MS1 gives CSbTi₂ (space group R-3m) a mean density of states in a window of roughly ±0.2 eV centred on EF of 0.818 states/eV per atom and a mean carrier speed at the Fermi energy of 4.023 10⁵ m/s.
GGA-PBEsol predicts that Sr2MgS3 (space group P-3m1) has a volume per atom of 23.3 A^3/atom.
mBEEF gives tetragonal PbTiO3 (space group P4mm) (+1% uniaxial strain along [100]) a volume per atom of 14.0 A^3/atom. In the lab, unstrained PbTiO3 (P4mm) shows a volume of 12.66 Å³/atom (90 K, diffraction).
LDA predicts that C₅Ti₄ (space group I4/m) has a heat of formation of -0.04 eV/atom.
SevenNet-0+D3(BJ) (machine-learned potential) predicts that lutetium titanate (Lu₂Ti₂O₇) (space group C2/m) has a heat of formation of -3.45 eV/atom.
r²SCAN gives AsGa₄N₃ (space group P3m1) (under biaxial strain of -1.5% in the (10-10) plane) a mean density of states in a window of roughly ±0.2 eV centred on EF of 0.079 states/eV per atom and a mean in-plane stress σ∥ (positive = tensile) of -4.030 GPa.
PBEsol+DMFT predicts that SbVZr (space group I4/mmm) has a largest screened d-shell local moment in the paramagnetic phase of 0.286 μ_B, a maximum instantaneous local moment of a d shell of 1.888 μ_B and a mass enhancement factor of 1.228.
HSE gives K₂LiNaTe₄Zn₂ (space group C222) a theoretical energy band gap of 2.12 eV.
GGA-PBEsol gives GeSi₂ (space group P-3m1) a volume per atom of 20.8 A^3/atom.
BLYP gives LaGaGe (space group P6/mmm) a theoretical energy band gap of 0.00 eV.
PET-MAD-S 1.6+D3(BJ) (machine-learned potential) gives Ca₂Cl₃I (space group Cm) a volume per atom of 31.3 A^3/atom.
optPBE-vdW gives selenium trioxide (SeO₃) (space group P2₁/c) a lowest ω_opt(Γ) (< 0 if imaginary) of 41.80 cm-1.
B3PW91 gives In₂N₅Sc₃ (space group I4/mmm) a theoretical energy band gap of 1.88 eV.
HSE predicts that Co₄NiSc₅ (space group P4/mmm) (+1.6% [100] uniaxial strain) (remark: doubtful: the cells may be in different spin or electronic states, so their differences needn't come from the stated change) has a net spin moment of 0.14 μB/atom.
HSE predicts that CdK₂S₄Sn (space group I-42m) (under biaxial strain of +1.5% in the (110) plane) has a theoretical energy band gap of 3.10 eV. Measurements on unstrained CdK2S4Sn (monoclinic) find a band gap of 2.2 eV.
r²SCAN predicts that zirconium monogermanide (ZrGe) (space group Cmcm) (under biaxial strain of +1.5% in the (001) plane) has a volume per atom of 19.1 A^3/atom.